Computed values

Ga3Al2P4As (space group R3m, #160), (11-20) slab, slab thickness = 5.9 Å
functional: PBE
CBM depth below vacuum: 5.0 eV

BaSrBiCl (space group P4/mmm, #123), (110) slab, slab thickness = 6.6 Å
functional: HSE06
calculated smallest direct gap: 1.256 eV

Cd3ZnO4 (space group Pmmm, #47)
functional: PBE
remark: doubtful: it includes the strain energy of another functional's geometry
enthalpy of formation: -1.0 eV/atom

Nb3Co4Al5 (space group Pm, #6)
functional: PBEsol
ρ: 6.561 g/cm3
mean distance to the closest neighbouring atom: 2.585 Å
cell length a: 5.362 Å
unit-cell edge length b: 3.774 Å
lattice parameter c: 8.552 Å
β (conventional cell): 108.3 °

rock-salt KCl (space group Fm-3m), (110) surface, 6.8 Å film
functional: SevenNet-0 (machine-learned potential)
surface energy: 0.3 J m⁻²
observed: KCl (Fm-3m): mean surface energy 0.11 J/m² (298 K)

GeSn3Si2N8 (space group Pm)
functional: PBE
cell volume per atom: 14 Å^3/atom

FeCoO4 (space group P2/m, #10), isolated sheet, 1-layer slab
functional: PBE+D3(BJ)
mean distance to the closest neighbouring atom: 1.876 Å
vertical distance between the top and bottom atoms: 1.942 Å
cell length a: 2.808 Å
unit-cell edge length b: 4.857 Å

Ge5C (space group I-4m2, #119), Al substituting for C, 1/5 substitution
functional: GFN1-xTB (tight binding)
density of electronic states g(E) within roughly 0.4 eV on either side of the Fermi level: 0.158 states/eV per atom

niobium arsenide (space group I4_1md, #109)
functional: PBE
cell volume per atom: 18 Å^3/atom
observed: volume 17.39 Å³/atom (diffraction)

ZrTiSi4 (space group Amm2, #38)
functional: r2SCAN
density of electronic states g(E) within roughly 0.4 eV on either side of the Fermi level: 0.242 states/eV per atom

Hf2N2O (space group I4/mmm), (101) surface, 11.2 Å film
functional: PBEsol
surface energy: 1.2 J m⁻²

GeSiO4 (space group P-42_1m, #113), (001) slab, slab thickness = 16.7 Å
functional: PBEsol
CBM depth below vacuum: 5.3 eV

ReRuB4 (space group P-6m2, #187), neutral Re vacancy, relative to the pure elements, supercell of 24 atoms
functional: r2SCAN+rVV10
remark: doubtful: it includes the strain energy of another functional's geometry
defect formation energy: 6.2 eV

LiCuClBr (space group P3m1, #156), (11-20) slab, slab thickness = 5.8 Å
functional: HSE06
ionisation energy: 6.6 eV

silica (space group P6_322, #182), Al substituting for Si, 1/12 substitution
functional: PBEsol
remark: doubtful: the cell's symmetry or starting geometry may have kept it from a lower structure
average distance from the dopant site to its 4 nearest neighbors: 1.736 Å

TiMoN2 (space group P-6m2, #187)
functional: PBEsol
density of electronic states g(E) within roughly 0.2 eV on either side of the Fermi level: 0.433 states/eV per atom
mean carrier speed at the Fermi energy: 4.487 10⁵ m/s

CoCu (space group R-3m, #166), (11-20) slab, slab thickness = 6.1 Å
functional: PBE
calculated band gap: 0.0 eV

NiCu (space group P4/nmm)
functional: WC
D(E_F): 1.296 states/eV per atom
mean carrier speed at the Fermi energy: 2.256 10⁵ m/s
spin polarization around the Fermi energy: -63.94 %
highest spin magnetic moment among all atomic sites: 0.376 μB

PbCdTe2 (space group R-3m, #166), (11-20) slab, slab thickness = 6.6 Å
functional: PBEsol
ionisation energy: 4.6 eV

silver bifluoride (space group R-3m, #166)
functional: PBEsol
cell length a: 3.711 Å
lattice parameter c: 14.01 Å
ρ: 4.379 g/cm3
mean distance to the closest neighbouring atom: 1.471 Å
shortest interatomic contact: 1.145 Å

SnPtS2Se2 (space group P2/m, #10), isolated sheet, 1-layer slab
functional: PBE+D3(BJ)
mean distance to the closest neighbouring atom: 2.473 Å
vertical distance between the top and bottom atoms: 2.903 Å
cell length a: 3.687 Å
unit-cell edge length b: 6.371 Å

CdSb4 (space group P2_1/c, #14)
functional: PET-OMat-S (machine-learned potential)
cell volume per atom: 34 Å^3/atom

LiSbTiSnO6 (space group R3, #146)
functional: MACE-MPA-0 (machine-learned potential)
cell volume per atom: 12 Å^3/atom

In5AlAs6 (space group Cm, #8)
functional: r2SCAN
enthalpy of formation: -0.4 eV/atom